Calculated properties

Task: estimate the r2SCAN meta-GGA result for Hf$_{3}$CuC (Cmcm).
Answer: V/N 16.4 Å³ per atom

Q: What does r2SCAN meta-GGA give for Sr$_{2}$AuGa$_{3}$Sn$_{4}$ (P$\bar{4}$m2)?
A: The V/N is 26.0 Å³ per atom.

Task: estimate the r2SCAN meta-GGA result for TlC$_{3}$H$_{2}$S (P$\bar{1}$).
Answer: V/N 14.8 Å³ per atom
Experiment gives TlC3H2S (P-1) a volume of 14.46 Å³/atom (298 K, diffraction).

Task: estimate the r2SCAN meta-GGA result for Ca$_{3}$YPu$_{2}$N$_{6}$ (C2/m).
Answer: V/N 14.8 Å³ per atom